Simulation summary

Task: estimate the r²SCAN result for ScYN2 (space group P2/m, No. 10) (remark: without LO-TO splitting).
Answer: maximum zone-center phonon frequency (no LO-TO splitting) 640 cm⁻¹

Q: What does DD-RSH-CAM give for CaCdAg4S4 (space group C2/m, No. 12)?
A: The calculated Eg^dir is 1.147 eV.

Q: What does r²SCAN give for BiSbO4 (space group I41/a, No. 88) (remark: without LO-TO splitting)?
A: The maximum zone-center phonon frequency (no LO-TO splitting) is 715 cm⁻¹.
Experimentally, BiSbO4 (C2/c) has a highest zone-centre phonon of 783 cm⁻¹ (powder, Raman).

Task: estimate the CHGNet 0.3.0 (machine-learned potential) result for Ga3AlN4 (space group I-42m, No. 121) (-1.5% uniaxial strain along [001]).
Answer: frequency of the lowest Γ-point optical mode (negative values denote imaginary frequencies) 172.1 cm⁻¹